With PBEsol, we obtain for Ga2Si2S3O3 [P1] (on the lattice of Al2Si2S3O3) a lowest optical phonon at the zone centre (negative if imaginary) of 98.56 cm⁻¹, a mean electronic relative permittivity of 6.361 and a long-wavelength refractive index (mean over directions) of 2.522. With PET-MAD-S 1.6 (machine-learned potential), we obtain for ruthenium aluminum phosphide (Ru2AlP) [P4/mmm, no. 123] an elastic constant C44 of 91.28 GPa, a Poisson's ratio (Hill average) of 0.283, a longitudinal speed of sound in a polycrystal of 6.545 km/s, a transverse speed of sound in a polycrystal of 3.603 km/s and an elastic Debye temperature of 512.0 K. With LDA, we obtain for In3Al2P2Sb3 [R3m, no. 160] a formation energy of -0.15 eV/atom. Calculations on lithium calcium nitride (Li4CaN2) [R-3m, no. 166] with r2SCAN yield a density of states within about 0.2 eV of the Fermi level of 0.368 states/eV per atom. With r2SCAN+D3(BJ)-ATM, we obtain for Hf2S3Se [Pm, no. 6] (-1.5% isotropic strain within the (100) plane) a volume of 22.8 Å³/atom. Calculations on intermetallic TaRhIrAl [Pmmm, no. 47] with HSE06 yield a formation energy of -0.79 eV/atom. Experimentally, unstrained FeVO4 (P-1) has an ordered moment of 4.51 μB (for Fe, the largest of three sites, along the ellipse's major axis, at 2 K, by neutron diffraction). Calculations on iron vanadium oxide (FeVO4) [F222, no. 22] (using the FeNbO4 cell parameters) with HSE06 yield a largest spin moment on one atom of 4.147 μB. With r2SCAN, we obtain for Pb3Mg3Se5Te [P3m1, no. 156] a volume of 33.5 Å³/atom. Calculations on BeZn4SeTe4 [Imm2, no. 44] (+1.5% isotropic strain within the (001) plane) with PBEsol yield a lowest optical phonon at the zone centre (negative if imaginary) of 47.03 cm⁻¹, a mean electronic relative permittivity of 8.531 and a long-wavelength refractive index (mean over directions) of 2.921. Calculations on Mo4Cu [I4/m] (on the lattice of Mo4Ag) with r2SCAN yield a resistivity from phonons at 300 K (in the basal plane) of 60.25 μΩ cm, a resistivity from phonons at 300 K (along c) of 38.86 μΩ cm, an electron-phonon coupling constant λ of 1.151 and an electrons' mean free path at 300 K of 2.308 nm. Calculations on intermetallic Sc2CuAl3 [Cm, no. 8] (using the Y2CuAl3 cell parameters) with rVV10 yield a density of states within about 0.2 eV of the Fermi level of 0.748 states/eV per atom. Calculations on intermetallic Ta2PtAl3 [P6_3/mmc, no. 194] with SevenNet-l3i5 (machine-learned potential) yield a bulk modulus of 187 GPa.